First-principles data

ScTiRh (space group P4/nmm), Au_Rh, 1 out of 8 by HSE06 hybrid DFT => density of states within about 0.4 eV of the Fermi level 0.554 states/eV per atom
Pt4Cu (1 1 0) surface (space group I4/m), 12.9 Å thick film by DFT-LDA (remark: doubtful: it includes the strain energy of another functional's geometry) => surface energy 2.9 J/m2
Ga2SbBi (space group I-42d) by GGA-PBEsol => formation energy -0.1 eV/atom
Cs2HgClBr3 (1 0 0) surface (space group Immm), 10.9 Å thick film by HISS+SOC => electron affinity 3.5 eV
NiSn (space group P6_3/mmc) by GGA-PBEsol => density of states within about 0.4 eV of the Fermi level 0.473 states/eV per atom
Be2FeRuSi2 (space group Amm2) by DFT-LDA => density of states within about 0.4 eV of the Fermi level 0.155 states/eV per atom
La8AsP3Te4 (space group R-3m), neutral P interstitial, 32-atom cell by GGA-PBEsol => density of states within about 0.4 eV of the Fermi level 0.401 states/eV per atom
Pd3Te2 (0001) surface (space group R32), 5.3 Å thick film by SG4 => work function 4.5 eV
Y3Sc2AlN6 (space group C2/m) by GGA-PBEsol => lowest optical phonon at the zone centre (negative if imaginary) 121.1 cm⁻¹
ordered MoS1.5Te0.5 (space group Pmc2_1), neutral Mo_Te, 24-atom supercell, referenced to the pure elements by DFT-LDA (remark: doubtful: it includes the strain energy of another functional's geometry) => formation energy 4.5 eV
diantimony tritelluride (space group Fdd2) by r2SCAN meta-GGA (remark: doubtful: it relaxed to a cell whose proportions differ from the given one's by over 8%; without LO-TO splitting) => highest zone-center phonon 165 cm-1 [measured: Sb2Te3 (R-3m): highest zone-centre phonon 166.4 cm⁻¹ (Raman)]
Na5HCl4 (space group I4/mmm) by TASK (remark: doubtful) => electron effective mass 0.48 m_e
potassium metatantalate (space group Cmmm), neutral V_O (site 3 of 3), 30-atom host supercell by BEEF-vdW (remark: doubtful: the moment doesn't fit the electron count, so bands are partly filled on this k-mesh) => calculated widest gap near the Fermi level 2.522 eV, calculated gap between filled and empty levels 0.000 eV [measured: undoped KTaO3 (perovskite, Pm-3m): band gap 3.5 eV (approximate)]
HfCoAl (space group P-62m) by GGA-PBEsol => formation energy -0.6 eV/atom
Ga5NP3As (11-20) surface (space group R3m), 3.8 Å thick film by PET-OMAD-S+D3(BJ) (machine-learned potential) => surface energy 0.8 J/m2
WSi5C6 (space group Pmm2), neutral V_C (site 2 of 4), 48-atom supercell, referenced to the pure elements by GGA-PBEsol => formation energy 3.4 eV
Co4NiVS8 (space group R3m), neutral Ni_S (next to 4 Co), 28-atom supercell, referenced to the pure elements by PET-OMat-S (machine-learned potential) => formation energy 2.7 eV
SrRhSn (space group P4/nmm), (100) surface, 13.4 Å film by MS-PBEl => work function 3.0 eV
CdCl2-type nickel(IV) oxide, atomically thin sheet, 1 monolayer by r2SCAN+D3(BJ) => electron affinity 6.9 eV
Pb3Hf2TiO9 (space group P3m1), Sb_Hf (site 1 of 2), 1 out of 4 by HSE06 hybrid DFT => calculated widest gap near the Fermi level 2.404 eV, calculated gap between filled and empty levels 1.082 eV, net spin moment of the cell 1 μB, largest spin moment on one atom 0.358 μB
KSO4 (space group P-1), neutral V_K, 24-atom host supercell by GGA-PBEsol => net spin moment of the cell 1.001 μB, largest spin moment on one atom 0.274 μB
Ta3W3S6SbTe5 (space group P31m), near configuration by r2SCAN+D3(BJ) => lattice constant a 5.733 Å, lattice constant c 27.21 Å, shortest distance between the two Sb atoms 3.310 Å
stannite Cu2CdSnSe4 (space group I-42m), Sc substituting for Cu, 1 in 10 by r2SCAN meta-GGA => lattice constant a 5.892 Å, lattice constant c 11.65 Å, mean distance from the doped site to its 4 nearest neighbours 2.586 Å, change in volume per atom 2.978 %
CoNiAgAl3 (space group I4/mmm) by GGA-PBEsol => formation energy -0.4 eV/atom